First-principles data

* O3-NaScO2 [R-3m]: PBEsol (remark: doubtful) minimum optical phonon frequency ω_min at the Γ point (imaginary modes negative) 177.6 cm^-1, directionally averaged lattice thermal conductivity κL at 300 K 11.84 W/(m·K), lattice thermal conductivity perpendicular to the c axis at 300 K 14.51 W/(m·K), c-axis component of the lattice thermal conductivity tensor at 300 K 6.492 W/(m·K), mean κ_lat of the monoisotopic crystal at T = 300 K 11.84 W/(m·K)
* fcc rhenium: PBEsol electrical resistivity at 300 K 11 μΩ-cm; vs measured: Re (P63/mmc): resistivity 17.2 μΩ cm (polycrystal, 273 K, handbook value)
* cristobalite-type boron arsenate [I-4], at 10 GPa: LDA electron band mass 0.59 mₑ
* cesium peroxide [Immm], -1.2% biaxial strain in the (001) plane: PET-MAD-S 1.6 (machine-learned potential) strain energy per atom 1.244 meV/atom, average in-plane normal stress (+ tensile, − compressive) -0.640 GPa
* TiZrC [R3m]: PBEsol average DOS within approximately ±0.2 eV of the Fermi level 0.530 states/eV per atom, average Fermi velocity 3.292 10⁵ m/s, G_Hill 79.81 GPa, VRH-averaged elastic modulus E 199.8 GPa, single-crystal elastic constant C11 293.7 GPa, single-crystal elastic constant C12 71.02 GPa
* fluorite calcium fluoride, +0.5% uniaxial strain along [001]: GW (G₀W₀@PBE) calculated minimum direct band gap 10.96 eV; vs measured: unstrained CaF2 (Fm-3m): smallest direct gap 12.1 eV (far-UV reflectance)
* tetragonal dichromium boride: PBEsol mass density 6.970 g/cm^3, mean nearest-neighbor separation 2.154 angstrom, a 5.083 angstrom, cell parameter along the c axis 4.234 angstrom, mean Cr-site bond distance (CN = 15) 2.500 angstrom; vs measured: density 6.53 g/cm³ (tetragonal), a = 5.18, c = 4.31 Å (Fe2B type)
* BGa2AlN4 [P-42m]: PBEsol bulk modulus 226 GPa
* ordered Sn0.5Ge0.5S0.5Se0.5 [R3m]: PET-OMat-S (machine-learned potential) atomic volume 25 Å³/atom
* PtRu5 [R32]: PBEsol atomic volume 14 Å³/atom
* AgAl [P63/mmc]: LDA average DOS within approximately ±0.2 eV of the Fermi level 0.284 states/eV per atom, average Fermi velocity 9.494 10⁵ m/s
* rutile GeO2 [P42/mnm], +1.5% biaxial strain in the (100) plane: LDA strain energy per atom 4.456 meV/atom, average in-plane normal stress (+ tensile, − compressive) 5.213 GPa
* Ba2NCl [R-3m]: LAK calculated minimum direct band gap 1.284 eV
* ordered Ga0.25Al0.75As [R3m]: HSE06+D3(BJ) calculated energy band gap 2.1 eV; vs measured: Ga0.25Al0.75As (alloy, F-43m): band gap 2.0 eV (300 K, indirect, Schottky barrier photoresponse)
* W2Ge3 [I4/mmm]: PBEsol ρ0λ along c 17.35 10⁻¹⁶ Ω m²
* antifluorite rubidium sulfide [Fm-3m], at 2 GPa: revPBE+D3(BJ) calculated energy band gap 2.5 eV